Simulation summary

[PET-OMAD-S (machine-learned potential)] Cu2HgSnTe4 (I-42m, #121): V/N = 29.7 Å³/atom
[DFT-PBEsol] ZnSe (R3m): V/N = 22.4 Å³/atom; vs experimental value: ZnSe (F-43m): volume 22.76 Å³/atom (diffraction)
[BLYP+U] KZrF5 (Immm, #71): V/N = 21.6 Å³/atom; vs experimental value: KZrF5 (P-1): volume 13.64 Å³/atom (293 K, diffraction)
[HISS] YZnPO (R-3m, #166): V/N = 16.4 Å³/atom
[DFT-PBEsol] BaPtTe (I4_1md, #109): V/N = 28.1 Å³/atom
[DFT-PBEsol] YZrTe (P4/nmm, #129): V/N = 24.1 Å³/atom
[DFT-r2SCAN] Lu2AlSi2 (Immm, #71): V/N = 18.9 Å³/atom; vs experimental value: volume 19.07 Å³/atom (diffraction)
[r2SCAN+SOC] AlMo5 (Cmmm, #65): V/N = 15.5 Å³/atom
[MACE-MPA-0+D3(BJ) (machine-learned potential)] K3Al2GaSb3H3 (Cm, #8): V/N = 24.9 Å³/atom
[rVV10] Sc4O4I3Br (Cm): V/N = 22.0 Å³/atom
[DFT-HSE06] Ti5VCN5 (P3m1, #156): V/N = 9.3 Å³/atom
[DFT-r2SCAN] LaZnSi3 (I-4m2, #119): V/N = 18.9 Å³/atom
[DFT-r2SCAN] L12 Pt3Sn (Pm-3m): V/N = 16.3 Å³/atom; vs experimental value: volume 16.00 Å³/atom (diffraction)
[AM05] Ga2STe2 (I4_1md, #109): V/N = 34.3 Å³/atom
[DFT-r2SCAN] C15 LaIr2: V/N = 19.1 Å³/atom; vs experimental value: volume 18.92 Å³/atom (diffraction)
[PET-OMAD-S (machine-learned potential)] SnGe5 (P-4m2, #115): V/N = 24.7 Å³/atom